Simulation summary

Compound, Symmetry, System, Theory, Result, measured
D022 tantalum trialuminide, -, -, PBEsol, ρ 6.978 g/cm³; ⟨d_NN⟩ 2.708 Å; lattice parameter a 3.829 Å; c-axis lattice parameter 8.500 Å; mean Al-site bond distance (CN = 12) 2.810 Å, "density 7.02 g/cm³ (given as specific gravity), a = 5.433 Å (D0_22 type, larger face-centred cell)"
fcc titanium, -, under biaxial strain of +1.6% in the (111) plane, PET-OMAD-S (machine-learned potential), strain-induced change in total energy 4.646 meV atom⁻¹; average in-plane stress (tensile positive) 2.801 GPa, -
antifluorite Li2S, Fm-3m, at 6 GPa, PBEsol, lattice parameter a 5.444 Å; ρ 1.892 g/cm³; ⟨d_NN⟩ 2.357 Å; shortest S nearest-neighbour distance 2.357 Å; maximum first-shell bond length around sulfur 2.357 Å; volume change -10.80 %, "Li2S (Fm-3m) at ambient pressure: density 1.66 g/cm³; Li2S (antifluorite, Fm-3m) at ambient pressure: a = 5.708 Å"
wurtzite zinc monoxide, -, "under uniaxial strain of +2% in the [0001] direction, other dimensions fixed", GLLB-SC, theoretical min. direct gap 2.254 eV, unstrained ZnO (P63mc): band gap 3.2 eV (bulk)
SrGaSnH, P3m1, "ε_biax = +1.6% in the (0001) plane, all other strains zero", PBEsol, theoretical min. direct gap 0.377 eV, -
beta-trilithium antimonide, -, -, MACE-MPA-0 (machine-learned potential), volume per atom 18 Å³ per atom, volume 17.75 Å³/atom (diffraction)
sphalerite (zinc monosulfide), -, -, GW (G0W0 from PBE), theoretical min. direct gap 3.364 eV, "band gap 3.6 eV (β, 0 K)"
zinc-blende aluminium arsenide, F-43m, under biaxial strain of +0.8% in the (111) plane, PBE, direction-averaged hole mass m_h (harmonic mean) 0.234 m_e, -